Simulation summary

DFT (LDA) predicts that Mg2GeZnS4 (P4mm) (remark: doubtful: the cell isn't fully relaxed) has a volume of 17.2 Å³/atom.

DFT (LDA) gives SbPO5 (C2/c) (+2.4% shear strain between [010] and [100]) a mean distance to the nearest neighbour of 1.644 Å, a shortest distance from Sb to its first shell of neighbours of 1.915 Å and a longest distance from Sb to its first shell of neighbours of 2.007 Å.

PET-MAD-S 1.6 (machine-learned potential) predicts that Mg3GaN (Pm-3m) has a bulk modulus of 73 GPa.

PET-OMat-S (machine-learned potential) gives TaNiGe2Si2 (C2) (at 5 GPa) a volume of 14.4 Å³/atom.

TPSS predicts that an ultrathin sheet of BiSbTe3 has a hole mass (harmonic mean over directions) of 0.506 m_e.

PBE+D3(BJ) gives Ga2TeSe (R3m) (-1.5% biaxial strain in the (0001) plane) a strain normal to the (0001) plane of 1.055 %.

GFN1-xTB (tight binding) predicts that AlB7N8 (Imm2) (remark: doubtful: it relaxed to a cell whose proportions differ from the given one's by over 8%) has a calculated smallest direct gap of 1.005 eV.

DFT (PBEsol) gives AgCuCl2 (R-3m) (at 4 GPa) a lattice constant a of 3.478 Å, a lattice constant c of 19.22 Å, a density of 5.997 g/cm³, a mean distance to the nearest neighbour of 2.510 Å, a shortest distance from Cu to its first shell of neighbours of 2.446 Å and a longest distance from Cu to its first shell of neighbours of 2.446 Å.

DFT (PBEsol) gives MgZn2O3 (P3m1) (P3m1 order with 33% unlike pairs) a lattice constant a of 3.256 Å, a lattice constant c of 15.50 Å, a density of 4.739 g/cm³ and a mean distance to the nearest neighbour of 1.973 Å.

DFT (r2SCAN) predicts that Cu2NF (P-4m2) (at 5 GPa) has a volume of 11.1 Å³/atom.

DFT (PBE) predicts that InAlN2 (P3m1) (on the lattice of GaAlN2) has a hole mass (harmonic mean over directions) of 0.590 m_e.

When unstrained Ta2O5 (Pmmm) is measured, the volume is 12.73 Å³/atom (diffraction). DFT (r2SCAN) predicts that B-Ta2O5 (C2/c) (-1.2% biaxial strain in the (001) plane) has a volume of 11.9 Å³/atom.

revPBE gives manganese sulfide (MnS) (Cmc21) (-2.25% uniaxial strain along [100]) a net magnetic moment of 0.00 μB/atom.

rev-vdW-DF2 gives Pb2SnO3 (P21/m) (-3.6% uniaxial strain along [100]) a lattice constant a of 4.815 Å, a lattice constant b of 3.958 Å, a lattice constant c of 12.04 Å, a density of 8.413 g/cm³, a mean distance to the nearest neighbour of 2.266 Å and a shortest distance from Pb to its first shell of neighbours of 2.329 Å.

PBE0 predicts that Mo4Se4TeS3 (Cm) (+3% uniaxial strain along [100]) has a calculated band gap of 1.87 eV.

DFT (PBE) predicts that Co4Pd3Ni (Amm2) (remark: doubtful: it includes the strain energy of another functional's geometry) has a formation energy of 0.08 eV/atom.

TPSS predicts that CeHf (R-3m) has a calculated band gap of 0.00 eV.

DFT (PBE) gives TiVO4 (Cmmm) (-1.6% biaxial strain in the (100) plane) a density of states within about 0.2 eV of the Fermi level of 0.433 states/eV per atom, a spin polarisation near the Fermi level of 99.40 % and a largest spin moment on one atom of 1.070 μB.

DFT (PBEsol) gives SrBi (Cmcm) (at 1.5 GPa) a volume of 34.3 Å³/atom.

DFT (LDA) gives GeSi5N8 (Pm) (+1% biaxial strain in the (010) plane) a calculated band gap of 3.88 eV.

HSE06@PBE predicts that In3GaSe2S2 (P3m1) (-1% biaxial strain in the (0001) plane) has a calculated band gap of 1.45 eV.

optB86b-vdW predicts that TiMoSe4 (P-3m1) (remark: doubtful: it includes the strain energy of another functional's geometry) has a formation energy of -0.84 eV/atom.

In experiments on NdOCl (P4/nmm), the volume is 18.25 Å³/atom (diffraction). DFT (PBEsol) predicts that matlockite-type neodymium oxychloride has a volume of 17.5 Å³/atom.

DFT (r2SCAN) gives Ni4SiGe3 (Pm) (-2.4% biaxial strain in the (100) plane) (remark: doubtful) an energy relative to the unstrained cell of 11.14 meV/atom.